When VFeSb (space group P6₃/mmc) is calculated with DFT-r2SCAN, the net magnetization is 0.8 μ_B/atom.
We ran HSE12s on a B substitutional on Si (BSi) (site 2 of 3) in ZnSi₃O₇ (space group Cc) (1/12 substitution) and found that its theoretical largest gap near E_F is 6.263 eV, its theoretical ε(lowest unoccupied) − ε(highest occupied) is 0.088 eV, its net spin magnetic moment per cell is 1 μ_B and its largest atomic spin magnetic moment is 0.493 μ_B.
When the (100) facet of TaFePt₂ (space group I4/mmm) (film 5.7 angstroms in thickness) is calculated with DFT-PBEsol, the net magnetization is 0.6 μ_B/atom.
When a Cu substitutional on Co (CuCo) in L21 TiCo₂Al (1/16 substitution) is calculated with DFT-r2SCAN, the ΔE_sub is 0.7 eV.
We ran optPBE-vdW on neutral antisite Ge on the Sn sublattice (GeSn) (next to 3 Ge and 1 Sn) in Sn₃Ge₂Si₂ (space group P1) (supercell size: 28 atoms, reference: pure elements) (remark: doubtful: it includes the strain energy of another functional's geometry) and found that its formation energy is -0.2 eV.
When a Ca substitutional on Mg (CaMg) in MgRhSb (space group F-43m) (1/8 substitution) is calculated with DFT-PBEsol, the N(E) within ~0.4 eV of E_F is 0.598 states/eV per atom.
When Cd₂Hg₂ZnSe₅ (space group Cm) is calculated with DFT-PBEsol, the theoretical VBM–CBM gap is 0.0 eV.
We ran DFT-r2SCAN on Cu₉GaAl₂ (space group P4/mmm) and found that its N(E) within ~0.4 eV of E_F is 0.279 states/eV per atom.
We ran DFT (LDA) on a (10-11)-oriented film of Co₂PtNi₂ (~9 Å thick, indexed on the ordered crystal's axes, outermost Co replaced by Pd) and found that its workfunction is 5.3 eV.
We ran DFT-PBEsol on the (100) facet of CuNiO₂ (space group C2/m) (film 9.7 angstroms in thickness) and found that its net magnetization is 0.3 μ_B/atom.
In the lab, Co0.75Mn0.25 (alloy, Fm-3m) shows a saturation moment per atom of 0.5 μB (magnetisation). We ran DFT-r2SCAN on MnCo3 (space group I4/mmm) and found that its net magnetization is 2.1 μ_B/atom.
When a neutral H interstitial (Hᵢ) in tetragonal perovskite SrNbO₃ (space group I4/mcm) (supercell size: 30 atoms, reference: pure elements) is calculated with optB88-vdW (remark: doubtful: it includes the strain energy of another functional's geometry), the formation energy is 1.1 eV.
We ran DFT-r2SCAN on the (110) facet of Ba₅Ca (space group Amm2) (film 9.1 angstroms in thickness) (remark: doubtful: the cells may differ in a second way, such as a distortion that only some of them made, so their differences needn't come from the stated change) and found that its workfunction is 2.3 eV.
We ran DFT-r2SCAN on Pd substituting for Mg (3-fold site) in Mg3BN3 (space group P63/mmc) (1 in 24) and found that its net spin magnetic moment per cell is 2 μ_B and its largest atomic spin magnetic moment is 0.871 μ_B.
We ran DFT-r2SCAN on an Au substitutional on Ni (AuNi) in Ru₂Ni (space group Cmcm) (1/12 substitution) and found that its N(E) within ~0.4 eV of E_F is 1.077 states/eV per atom.
When MgZn₂CdSSeTe₂ (space group P1) is calculated with DFT-HSE06, the mean separation ⟨d⟩ between magnesium and its 4 closest neighbors is 2.638 Å.
We ran HISS+SOC on the (110) facet of TiNbPdZn (space group P4mm) (film 5.9 angstroms in thickness) and found that its workfunction is 4.0 eV.
When CoNi2Al2 (space group I4/mmm) is calculated with EAM (force field) (remark: doubtful: it relaxed to a cell whose proportions differ from the given one's by over 8%; without LO-TO splitting), the top zone-centre optical mode is 413 1/cm.
We ran r2SCAN+D3(BJ)-ATM on the (10-10) surface of MgPd3Au3 (space group P63/m) (12.8 Å film) and found that its workfunction is 4.7 eV.
When the (010) surface of Ti2Te3 (space group C2/m) (3.7 Å film) is calculated with r2SCAN+SOC, the CBM depth below vacuum is 4.6 eV.
When Ta6Al7 (space group R-3m) is calculated with PET-OMat-S (machine-learned potential), the G_Hill is 85.37 GPa, the aggregate Young's modulus Y (VRH) is 216.0 GPa, the C11 is 280.9 GPa, the C12 is 90.71 GPa, the C13 is 86.51 GPa and the C33 is 291.6 GPa.
We ran DFT-r2SCAN on a neutral missing In atom (VIn) in In₂SnTe (space group I-42d) (32-atom supercell) and found that its average outward displacement of the defect's nearest neighbors is -0.331 Å and its maximum host-atom displacement Δr_max is 0.826 Å.
We ran DFT-HSE06 on neutral antisite As on the P sublattice (AsP) in InAl₃P₂As₂ (space group P-4m2) (supercell size: 32 atoms, reference: pure elements) (remark: doubtful: it includes the strain energy of another functional's geometry) and found that its formation energy is 0.2 eV.
When a neutral missing Cr atom (VCr) in MnCr₂TeO₈ (space group Cmmm) (24-atom supercell) is calculated with DFT-HSE06 (remark: not the ground state), the N(E) within ~0.4 eV of E_F is 0.010 states/eV per atom, the net spin magnetic moment per cell is 12 μ_B and the largest atomic spin magnetic moment is 2.818 μ_B.
When a (001)-oriented film of Co₂Ag₂Cu (~11 Å thick, indexed on the ordered crystal's axes, outermost Ag replaced by Ni) is calculated with DFT-HSE06, the N(E) within ~0.2 eV of E_F is 0.285 states/eV per atom, the spin polarization near the Fermi level is -14.73 % and the largest atomic spin magnetic moment is 2.046 μ_B.
We ran DFT-HSE06 on a Tl substitutional on In (TlIn) in Zr₂InSn (space group P4/mmm) (1/8 substitution) (remark: doubtful: it includes the strain energy of another functional's geometry) and found that its ΔE_sub is 0.5 eV.
We ran DFT-PBEsol on MgNiSi (space group I4/mmm) and found that its N(E) within ~0.4 eV of E_F is 0.510 states/eV per atom.
We ran BEEF-vdW on the (100) surface of CdZn4SeTe4 (space group Imm2) (4.3 Å film) (remark: doubtful: it includes the strain energy of another functional's geometry) and found that its specific surface energy is 0.2 J/m2.
When YAu₅ (space group F-43m) is calculated with DFT-PBEsol, the formation energy from the elements is -0.5 eV per atom.
We ran r2SCAN+SOC on the (100) surface of Ir2PdSi2 (space group P4/mbm) (17.5 Å film) and found that its specific surface energy is 2.2 J/m2.
We ran DFT-PBEsol on neutral antisite B on the N sublattice (BN) (site 1 of 3) in B₅N₃PAs (space group Imm2) (50-atom supercell) and found that its theoretical ε(lowest unoccupied) − ε(highest occupied) is 0.000 eV.
We ran HISS+SOC on a (10-10)-oriented film of Pt₃GeBi₅ (thickness t ≈ 11 Å (ordered-cell indices)) and found that its theoretical VBM–CBM gap is 0.0 eV.